Simulation summary

Ba2AlPbS6 (space group P4/mmm) | r2SCAN | calculated band gap: 0.00 eV
C8H12N4 (space group P-1), at 2 GPa | DD-r²SCANH | calculated band gap: 6.86 eV
NaMnAs2 (space group I4/mmm), at 1.5 GPa | HSE06 | calculated band gap: 0.00 eV
Ni2CuSn2 (space group P3m1) | r2SCAN | calculated band gap: 0.00 eV
Fe4Pt3Mn (space group Pmmm) | HSE06 (remark: doubtful: the cell isn't fully relaxed) | calculated band gap: 0.00 eV
C16H24Cl2N2O4 (space group P-1), +2% biaxial strain in the (001) plane | HISS | calculated band gap: 2.95 eV
C8H12Se4 (space group P-1) | r²SCAN0 | calculated band gap: 2.87 eV
Mg4PdHg2 (space group R-3m) | MS2 | calculated band gap: 0.00 eV
YScInN3 (space group Imm2), -0.75% uniaxial strain along [001] | HSE06 | calculated band gap: 2.29 eV
C10H6S2 (space group P-1), at 3 GPa | r2SCAN | calculated band gap: 2.23 eV
Sc5GeS4 (space group I4/m) | r²SCAN-L | calculated band gap: 0.00 eV
Pb2CdSTe2 (space group I4/mmm) | revTPSS | calculated band gap: 0.17 eV
AsTe (space group Fm-3m), +1% strain applied along the [001] axis | HISS+SOC | calculated band gap: 0.00 eV
Li3AsS3Te (space group R3m) | HSE06 | calculated band gap: 2.41 eV
MnS2 (space group P63mc), ↑↓↑↓ spin order | MS-PBEl (remark: doubtful: the gap is so narrow that the bands may be crossed or inverted) | calculated band gap: 0.14 eV [experimental value: MnS2 (Pa-3): band gap = 2.0 eV (approximate value quoted from Zhou et al.)]
GaN (space group P42/mnm) | r²SCAN+rVV10 | calculated band gap: 2.30 eV [experimental value: GaN (hexagonal): band gap = 3.4 eV (298 K, direct, approximate)]
LaNiCuSi2 (space group P4/nmm), +1.5% biaxial strain parallel to (001), zero out-of-plane strain | r2SCAN | calculated band gap: 0.00 eV
FeCo3 (space group Pmmn) | PBEsol+DMFT | calculated band gap: 0.00 eV
TaBAsO (space group P4/nmm), same cell size and shape as VBAsO | HSE06 | calculated band gap: 0.00 eV
KTlO (space group C2/m), -3.6% uniaxial strain along [010], other dimensions held | mBJ | calculated band gap: 2.10 eV
Cs2InH5 (space group P4/mmm) | r2SCAN | calculated band gap: 1.99 eV
Pb2ZnWO6 (space group Fm-3m) | BLYP | calculated band gap: 2.69 eV
Mn2PdNiSb2 (space group R3m), +2% biaxial strain parallel to (0001), zero out-of-plane strain | LDA | calculated band gap: 0.00 eV
HfIr3 (space group Pm-3m), at 2 GPa | HSE06 | calculated band gap: 0.00 eV